DFT results

Crystal & Symmetry & Method & Result & experiment \\
\hline
CsNiWCl6 & Pmma & r²SCAN+U+rVV10 & net magnetic moment 0.0 μB/atom & - \\
CaGdMg₂Au₄ & P4/mmm, #123 & DFT (r2SCAN) & shear modulus 9 GPa; Young's modulus 27 GPa & - \\
VMnP & P-62m & DFT (r2SCAN) & density 6.28 g/cm³; energy above competing phases 10 meV/atom; cohesive energy 4.51 eV/atom; states at Fermi level 0.51 per eV per atom & - \\
RbPbBiF₆ & I4mm, #107 & HSEsol & calculated least direct gap 5.20 eV; density 6.59 g/cm³; energy above competing phases 33 meV/atom & - \\
ordered Hg₀.₈Cd₀.₂O & C2, #5 & HSE06+D3 & calculated least direct gap 2.33 eV; density 10.50 g/cm³; energy above competing phases 20 meV/atom & - \\
ordered In₀.₅Al₀.₅Te & I4cm, #108 & r²SCAN+rVV10 & density 5.39 g/cm³; cohesive energy 3.31 eV/atom; states at Fermi level 0.072 per eV per atom & - \\
CsLiMgSn & Pmn2₁, #31 & DFT (r2SCAN) & volume 35 Å³/atom & - \\
Fe2P2O7 & P21/c & r²SCAN+U & calculated band gap 2.9 eV & - \\
Al₃O₄F & Cc, #9 & r²SCAN+rVV10 & bulk modulus 208 GPa & - \\
NaTl₂InF₆ & Fm-3m, #225 & an optimally tuned hybrid with spin-orbit coupling & calculated band gap 7.7 eV & - \\
HgAl2Te4 & I-4 & HSE06 with spin-orbit coupling & share of the conduction edge's spins on one axis in HSE06 50 %; overall share of the conduction edge's spins on one axis in HSE06 50 %; valley splitting of the valence edge in HSE06 0.000 meV; excess of the least direct gap over the band gap with spin-orbit coupling in HSE06 0.05 eV & - \\
Rb₂AuBi & P6₃/mmc, #194 & r²SCAN+rVV10 & bulk modulus 19 GPa & - \\
Eu₂ON & P4/mmm, #123 & DFT (r2SCAN) & calculated band gap 0.0 eV & - \\
Eu₃Pt₃Si₂P & P-62m, #189 & r²SCAN+rVV10 & bulk modulus 97 GPa & - \\
Rb₂CuInBr₆ & R3, #146 & HSEsol & volume 32 Å³/atom & - \\
FeAl₃O₆ & R-3c, #167 & r²SCAN+U & largest atomic moment 3.95 μB; magnetisation 0.00 T; lead of parallel spins over the best other order -7.6 meV per magnetic atom & - \\
monoclinic Ba₂BiSbO₆ & - & DD-r²SCANH with spin-orbit coupling & excess of the least direct gap over the band gap by DD-r2SCANH 1.15 eV & - \\
Hg2MnBr6 & P-31m & r²SCAN+U+rVV10 & largest atomic moment 4.57 μB; magnetisation 0.00 T; lead of parallel spins over the best other order -1 meV per magnetic atom & - \\
sodium tetrathiotantalate & P-43m, #215 & hybrid DFT (HSE06) & net magnetic moment 0.0 μB/atom & - \\
Bi₃SBr₇ & P3m1, #156 & r²SCAN+D4 & volume 34 Å³/atom & - \\
Na₃MgF₅ & P6₃/mcm, #193 & DFT (r2SCAN) & volume 12 Å³/atom & - \\
iron orthovanadate & P31c, #159 & r²SCAN+U & volume 22 Å³/atom & FeVO4 (Cmcm): volume 11.86 Å³/atom (diffraction) \\
Zr₄Al₃ & P6/mmm, #191 & DFT (r2SCAN) & shear modulus 87 GPa; Young's modulus 207 GPa & - \\
HgTl & Pm-3m & DFT (r2SCAN) & volume 28 Å³/atom & volume 25.64 Å³/atom (diffraction) \\